DFT results

[PBE] MgZn2O3 [Cmc2_1], (001) in-plane biaxial strain of +3%: calculated minimum direct band gap = 1.367 eV [experiment: MgZn2O3 (alloy, P63mc): band gap = 3.99 eV (film, optical transmission)]
[mBJ] Pb3HfZr2O9 [P4/mmm] (remark: doubtful): hole effective mass (harmonic mean over directions) = 1.971 m_0
[MACE-MPA-0 (machine-learned potential)] GeSn2N4 [P2_1/m], shear strain of +3.6% between the [100] and [010] directions (remark: without LO-TO splitting): highest Γ-point phonon frequency = 746 1/cm
[PBE] CrFeB2 [I41md], +2% uniaxial strain along [110]: lattice parameter a = 2.957 Å, c = 15.27 Å, density ρ = 6.443 g/cc, mean nearest-neighbour distance = 1.975 Å, smallest first-neighbour distance of iron = 2.144 Å, longest Fe–neighbour distance in the first coordination sphere = 2.214 Å
[PBE] LiRh3 [Imm2]: longest Rh–neighbour distance in the first coordination sphere = 2.735 Å
[PET-OMat-S (machine-learned potential)] Pd3Ni3GeSi2 [Pm], -1.5% uniaxial strain along [100]: cell volume per atom = 13 Å3/atom
[r²SCAN] TiNb3C2N2 [P-6m2]: bulk modulus B = 305 GPa
[PET-MAD-S 1.6 (machine-learned potential)] TaNbC2 [P-6]: elastic modulus C44 = 151.7 GPa